First-principles data

We ran HSEsol on hcp Tb [P63/mmc] (remark: 4f moments left out) and found that its local spin moment on Tb is 0.36 Bohr magnetons. Measurements on it find an ordered moment of 9.5 μB (hcp, for Tb, neutron diffraction). When monoclinic NaSb [#14] is calculated with RPBE, the lattice parameter a is 6.925 Å, the cell parameter along the b axis is 6.521 Å, the unit-cell edge length c is 12.790 Å and the lattice parameter β is 117.30 deg. In experiments on NaSb (P21/c), a = 6.8, b = 6.34, c = 12.48 Å (experimental cell quoted from Crystal Structures 1, on the paper's own axes). When monoclinic KClO3 [P21/m] is calculated with revPBE, the atomic volume is 21.1 A^3/atom. In experiments on it, the volume is 17.05 Å³/atom (diffraction). We ran vdW-DF-cx on tetragonal Ba₄Ga₄SnSe₁₂ [#114] and found that its lattice parameter a is 13.629 Å and its unit-cell edge length c is 6.434 Å. Experiment gives it a = 13.607, c = 6.51 Å (tetragonal).